Simulation summary

Task: estimate the r²SCAN result for Lu3HfV4O12 (space group #11).
Answer: mean atomic volume 11.1 Å³ per atom

As measured, PdB2O4 (I-42d) has a volume of 9.24 Å³/atom (diffraction).
Q: What does r2SCAN+rVV10 give for PdB2O4 (space group #122)?
A: The mean atomic volume is 9.2 Å³ per atom.

Task: estimate the r2SCAN+rVV10 result for Ac4Ga2PN5 (space group #15).
Answer: mean atomic volume 18.9 Å³ per atom

When Sb2Te3 (R-3m) is measured, the volume is 31.97 Å³/atom (302 K, diffraction).
Q: What does r2SCAN+rVV10 give for Sb2Te3 (space group Pmma)?
A: The mean atomic volume is 33.5 Å³ per atom.

Task: estimate the r2SCAN+rVV10 result for Na9Al3Sb2As4 (space group #72).
Answer: mean atomic volume 25.1 Å³ per atom

Q: What does r2SCANh give for Cu6Cd6Al5GeS18 (space group #1)?
A: The mean atomic volume is 20.6 Å³ per atom.

Q: What does r²SCAN give for Bi3PdGe2O11 (space group #48)?
A: The mean atomic volume is 11.5 Å³ per atom.

Task: estimate the r2SCAN+rVV10 result for Tb6HgSe4 (space group #63).
Answer: mean atomic volume 25.4 Å³ per atom

Q: What does r²SCAN give for Ba2Al2GeO3 (space group #155)?
A: The mean atomic volume is 20.2 Å³ per atom.

Q: What does r2SCAN+rVV10 give for CaY3ZnInSe8 (space group #26)?
A: The mean atomic volume is 28.1 Å³ per atom.

Q: What does r²SCAN give for Ir8Zn4GaSi3 (space group P1)?
A: The mean atomic volume is 13.3 Å³ per atom.

Q: What does r²SCAN give for CuTi3N2 (space group #194)?
A: The mean atomic volume is 11.4 Å³ per atom.

Task: estimate the r²SCAN result for BiSb2AsO6 (space group P-1).
Answer: mean atomic volume 18.0 Å³ per atom

Task: estimate the r²SCAN result for Ba3Nb2O7 (space group I4/mmm).
Answer: mean atomic volume 15.1 Å³ per atom

Q: What does r²SCAN give for Hf3Ti9Sn6C8 (space group #6)?
A: The mean atomic volume is 14.8 Å³ per atom.

Task: estimate the r²SCAN result for Y2Hf2N3 (space group #12).
Answer: mean atomic volume 15.1 Å³ per atom